First-principles data

* BeSnS₂ (P6̄m2, #187): HSEsol calculated band gap 1.88 eV
* L10 ZnPd (P4/mmm, #123), +1.6% uniaxial strain along [001]: DFT (PBE) volume 14.4 Å³/atom; vs expt.: unstrained ZnPd (P4/mmm): volume = 14.06 Å³/atom (diffraction)